Computed values

Q: What does DFT-PBEsol give for CaCuSb (P4/nmm)?
A: The heat of formation is -0.65 eV per atom.

Q: What does DFT-r2SCAN give for BaLa3Ru7IrB8 (P-1)?
A: The shear modulus G is 56 GPa and the modulus of elasticity in tension is 152 GPa.

Task: estimate the DFT-r2SCAN result for Na$_3$Al$_5$Se$_8$ (P422, #89).
Answer: calculated density 3.71 g/cc, formation energy ΔE$_{cp}$ relative to the most competing phases 112 meV per atom and cohesive energy 3.61 eV per atom

Task: estimate the r2SCAN+U+rVV10 result for the (1 1 1) surface plane of copper(II) chromate (CuCrO$_4$) (P2$_1$, #4).
Answer: surface formation energy 0.59 J/m^2

Task: estimate the DFT-r2SCAN result for the (1 0 0) surface plane of magnesium oxide (MgO) (Pm$\bar{3}$m, #221) (remark: perhaps lowered by a distortion).
Answer: surface formation energy 4.12 J/m^2
Experiment gives MgO (periclase, Fm-3m) a surface energy of 1.2 J/m² (single crystal, (100) face, 298 K, cleavage).

Task: estimate the DFT-r2SCAN result for GaAl7N8 (Cm).
Answer: cell volume per atom 10.5 Å³ per atom

Q: What does DFT-r2SCAN give for Ta$_4$BeSi$_3$As$_4$ (P$\bar{4}$2m, #111)?
A: The calculated density is 9.80 g/cc, the formation energy ΔE$_{cp}$ relative to the most competing phases is 40 meV per atom, the cohesive energy is 5.56 eV per atom and the density of states at the Fermi energy is 0.27 per eV per atom.

Q: What does r2SCAN+rVV10 give for NbIn$_{32}$Sn$_{16}$Te$_{15}$ (P$\bar{4}$, #81)?
A: The site magnetic moment (max.) is 2.47 Bohr magnetons, the magnetisation μ$_{0M}$ is 0.00 T and the energy of the lowest non-ferromagnetic order relative to the ferromagnetic state is -8 meV per magnetic atom.

Task: estimate the DFT-r2SCAN result for the (2 1 0) ZrZnSi surface (Pnma, #62) (slab: large).
Answer: energy of hydrogen adsorption with the regularized-restored SCAN (r²SCAN) functional -0.30 eV

Q: What does DFT-r2SCAN give for the (10$\bar{1}$1) Th2Ni17-type Y$_2$Co$_{17}$ surface?
A: The surface formation energy is 2.17 J/m^2.

Task: estimate the DFT-r2SCAN result for the (20-1) surface of Ga2(NH2)F5 (C2).
Answer: IP 9.35 eV

Q: What does DFT-PBEsol give for Ni$_2$PtN (Cmcm, #63)?
A: The cell volume per atom is 10.8 Å³ per atom.

Q: What does DFT-r2SCAN give for PdPt3Pb4 (P63/mmc)?
A: The cell volume per atom is 22.2 Å³ per atom.

Task: estimate the r2SCAN+U result for SrLa15Ni8O32 (Cm).
Answer: calculated density 6.90 g/cc, formation energy ΔE$_{cp}$ relative to the most competing phases 7 meV per atom and density of states at the Fermi energy 0.03 per eV per atom

Q: What does r2SCAN+rVV10 give for Cs$_2$Cu$_2$SnSe$_2$S$_2$ (C2/c, #15)?
A: The cell volume per atom is 29.9 Å³ per atom.

Q: What does DFT-r2SCAN give for NaLi$_4$Mg$_4$Zn$_5$BeAl$_5$Te$_{20}$ (I$\bar{4}$, #82)?
A: The shear modulus G is 17 GPa and the modulus of elasticity in tension is 44 GPa.

Q: What does DFT-r2SCAN give for Ca$_4$ThB$_{10}$C$_{10}$ (P4/m, #83)?
A: The magnetization M is 0.00 μ_B/atom.

Q: What does a learned potential, in random cells that it relaxed and DFT didn't give for NaLaZr$_2$O$_6$ (Pmc2$_1$, #26) (pair: La Na)?
A: The E$_{ord}$ (MLIP energies, cells relaxed with the MLIP and not DFT) is 24 meV per atom.

Task: estimate the DFT-r2SCAN result for magnesium hydride (MgH$_2$) (P$\bar{3}$m1, #164).
Answer: magnetization M 0.00 μ_B/atom

Task: estimate the DFT-PBEsol result for YTiSi (P4/nmm, #129).
Answer: shear modulus G 48 GPa and modulus of elasticity in tension 124 GPa

Task: estimate the DFT-r2SCAN result for Ti$_7$WC$_8$ (Fm$\bar{3}$m, #225).
Answer: magnetization M 0.00 μ_B/atom

Q: What does r2SCAN+rVV10 give for the (2 1 0) CaPbS$_2$ surface (Fd$\bar{3}$m, #227)?
A: The surface formation energy is 0.63 J/m^2.

Q: What does DFT-r2SCAN give for a neutral N monovacancy in ZnZr$_2$N$_3$ (R3m, #160) (N-rich)?
A: The E$_f$ is 2.39 eV.

Q: What does r2SCAN+U give for Ni$_{16}$SnSi$_7$O$_{32}$ (P$\bar{4}$3m, #215)?
A: The calculated density is 5.48 g/cc and the formation energy ΔE$_{cp}$ relative to the most competing phases is 11 meV per atom.

Q: What does DFT-r2SCAN give for the (1 1 0) LaNiGa$_2$ surface (Cmcm, #63) (no spin)?
A: The surface formation energy is 1.23 J/m^2.

Task: estimate the DFT-r2SCAN result for Pt$_3$Ga$_5$ (I4/m, #87).
Answer: magnetization M 0.00 μ_B/atom

Task: estimate the DFT-r2SCAN result for yttrium nitride (YN) (Cmmm, #65).
Answer: cell volume per atom 16.2 Å³ per atom
When YN (Fm-3m) is measured, the volume is 14.50 Å³/atom (diffraction).

Task: estimate the DFT-PBEsol result for Sc3Hf3Ru8Bi2 (Pm-3m).
Answer: heat of formation -0.50 eV per atom

Task: estimate the r2SCAN+D4 result for Li3Ag14HBr18 (P31m).
Answer: calculated density 5.05 g/cc

Task: estimate the DFT-r2SCAN result for La2Si2O7 (P21/m).
Answer: magnetization M 0.00 μ_B/atom

Task: estimate the DFT-r2SCAN result for Li$_3$ScAl$_2$C$_3$ (Imm2, #44).
Answer: shear modulus G 97 GPa and modulus of elasticity in tension 231 GPa

Task: estimate the DFT-r2SCAN result for Ba$_2$NiGe$_2$ (P2$_1$/m, #11).
Answer: cell volume per atom 29.8 Å³ per atom